CH$_6$BF$_4$N$_3$ (space group R3m), at 2 GPa | HISS | theoretical energy gap: 8.22 eV; vs observed: CH6BF4N3 (R3m) at ambient pressure: optical gap 6.42 eV (UV transmission cut-off edge)